orthorhombic Hf3NZn (#63), spin-orbit: if heavy by Ziman's formula (on r²SCAN's electron-phonon coupling, with PBEsol's spin-orbit correction) → rise of the phonon-limited resistivity with temperature at 300 K in r2SCAN, with any correction for spin-orbit coupling 0.366 % per K
monoclinic silicon(IV) selenide (#14) by r²SCAN+rVV10 → density 3.65 g/cm³, energy above competing phases -500 meV/atom, cohesive energy 3.91 eV/atom; vs measured: SiSe2 (Ibam): density 3.65 g/cm³; SiSe2 (phase not stated): cohesive energy 3.61 eV per atom (heats of formation)
orthorhombic nickel monogermanide by r²SCAN → calculated band gap 0.0 eV
rhombohedral AsHgInSe (#160) by HSE06 → complexity factor of the holes in HSE06 1.0, hole mass in HSE06, in the lightest direction 0.23 mₑ, hole mass in HSE06, in the heaviest direction 0.87 mₑ, least vertical distance from the holes' band to the next, near its edge, in HSE06 0.07 eV, assured complexity factor of the holes in HSE06 1.0, assured density-of-states mass of the holes in HSE06 0.31 mₑ
pyrochlore yttrium digermanate (#227) by evGW0 from r²SCAN → least direct gap by evGW0 6.17 eV
orthorhombic B4CrFe2Mg (#47) by PBEsol → largest atomic moment 1.05 μB, magnetisation 0.00 T, size of the spin polarisation at Fermi level 0.00 %, lead of parallel spins over the best other order -9 meV per magnetic atom
trigonal manganese(II) antimonate (#150) by HSE06 (remark: without scattering by spins) → lattice thermal conductivity along a at 300 K by the Boltzmann equation in HSE06 9.17 W/(m K), lattice thermal conductivity along b at 300 K by the Boltzmann equation in HSE06 9.17 W/(m K), lattice thermal conductivity along c at 300 K by the Boltzmann equation in HSE06 7.44 W/(m K), mean lattice thermal conductivity with one isotope of each element at 300 K by the Boltzmann equation in HSE06 8.66 W/(m K), lattice thermal conductivity in its best direction at 300 K by the Boltzmann equation in HSE06 9.17 W/(m K)
orthorhombic Cu2SnTh2 (#65), (111) surface plane by r²SCAN → surface energy 1.2 J/m2
orthorhombic B2CoMo2 (#71) by r²SCAN → volume 10 Å³/atom
anatase (titanium(IV) oxide) by r²SCAN → volume 11 Å³/atom; vs measured: volume 11.37 Å³/atom (298 K, diffraction)
hexagonal InPd2Y (#194), (0001) surface plane by r²SCAN → surface energy 1.3 J/m2
orthorhombic C2WY (#62), (102) surface plane by r²SCAN → surface energy 1.9 J/m2
orthorhombic AuCsTe (#51), (010) surface plane by r²SCAN+rVV10 → surface energy 0.3 J/m2
trigonal barium cadmium tantalate (#164) by r²SCANh (remark: without LO-TO splitting) → highest zone-center phonon frequency 843 cm-1
rhombohedral AsS3Sc4 (#166), spin-orbit: if heavy by r²SCAN with the coupling to phonons → Sommerfeld coefficient γ in r2SCAN, with any correction for spin-orbit coupling 12.50 mJ/(mol K²)
rhombohedral C2CrTi (#166) by r²SCAN, for the best-conducting or the mean polarisation (remark: above a zero of ε1 at 1.18 eV that is too damped to count) → energy of the lowest plasmon for the best-conducting or the mean polarisation 12.14 eV